Crystal & Symmetry & Case & experimental value & Functional & Remark & Result \\
\hline
hexagonal BaNiCu4 & P-6m2, #187 & (21-31) facet, spin polarisation off & - & r2SCAN & - & surface energy 1.00 J/m² \\
rhombohedral YInO2 & R-3m, #166 & - & - & r2SCAN+rVV10 & - & formation energy -2.67 eV per atom \\
monoclinic Li2P2Se6 & C2/m, #12 & - & - & r2SCAN+rVV10 & - & magnetic moment 0.00 μB per atom \\
trigonal Mg7O6F2 & P-3m1, #164 & - & - & r2SCAN & - & shear modulus 44 GPa; Young's modulus 110 GPa \\
PdCu5Sb3 & Pmmn & (001) surface, slab: large & - & RPBE & - & adsorption energy of S by RPBE -0.26 eV \\
CaYPt2Sb2 & P-4m2 & - & - & r2SCAN & - & density 8.78 g/cm³; cohesive energy 4.94 eV/atom; states at Fermi level 0.47 per eV per atom \\
monoclinic K4Ba8SbAs3O4 & Pm, #6 & - & - & r2SCAN+rVV10 & - & formation energy -1.74 eV per atom \\
tetragonal RbLaIr4Si4 & P4/mmm, #123 & - & - & r2SCAN & - & volume 20.1 Å³ per atom \\
tetragonal titanium disilicide & I41/amd, #141 & (110) facet & TiSi2 (Fddd): work function = 4.53 eV (photoemission in ultrahigh vacuum) & r2SCAN & - & work function 4.24 eV \\
NaSr5Ni6Ir2Zn2Si2 & P-3m1 & - & - & r2SCAN+rVV10 & - & shear modulus 18 GPa; Young's modulus 48 GPa \\
monoclinic Ti4VN5 & C2/m, #12 & - & - & PBEsol & - & volume 9.1 Å³ per atom \\
Ir2B & P21/m & (100) surface, slab: large & - & r2SCAN & - & adsorption energy of N by r2SCAN -0.12 eV; adsorption energy of O by r2SCAN -0.06 eV; adsorption energy of N less that of O by r2SCAN -0.06 eV \\
orthorhombic Ta2NiPt3 & Pmmm, #47 & neutral vacant Ni site (Va_Ni) & - & r2SCAN & - & change of the net moment by a vacancy 0.00 μB \\
orthorhombic polytetrafluoroethylene & Pnma, #62 & - & - & r2SCAN+rVV10 & - & density 2.72 g/cm³; energy above competing phases 191 meV/atom; cohesive energy 4.67 eV/atom \\
A15 Zr3Sn & - & (310) facet & - & r2SCAN & - & work function 3.67 eV \\
triclinic Bi12PdTa2WO28 & P1, #1 & (121) facet & - & r2SCAN & perhaps lowered by a distortion & surface energy 0.67 J/m² \\
monoclinic ZnCo2N2 & C2/m, #12 & - & - & r2SCAN & - & largest atomic moment 1.89 μB; magnetisation 0.00 T; size of the spin polarisation at Fermi level 0.00 %; lead of parallel spins over the best other order -98 meV per magnetic atom \\
hexagonal Al4W3N8 & P63/mmc, #194 & - & - & r2SCAN & - & bulk modulus 302 GPa \\
monoclinic AsSe2 & C2/m, #12 & - & - & r2SCAN+rVV10 & - & volume 24.8 Å³ per atom \\
monoclinic Ta2CrFeC3 & Cm, #8 & - & - & r2SCAN & - & magnetic moment 0.00 μB per atom \\
PbSeO4 & C2/c & (14-1) surface & - & r2SCAN+rVV10 & - & surface energy 0.53 J/m² \\
trigonal CsLaSi2Te2O12 & P-3, #147 & - & - & r2SCAN+rVV10 & - & density 5.06 g/cm³; energy above competing phases 44 meV/atom; cohesive energy 5.25 eV/atom \\
rhombohedral Sc2GeSe4 & R-3m, #166 & - & - & r2SCAN+rVV10 & - & volume 23.7 Å³ per atom \\
orthorhombic LaNi4Ru & Cmmm, #65 & (221) facet & - & r2SCAN & - & work function 3.68 eV \\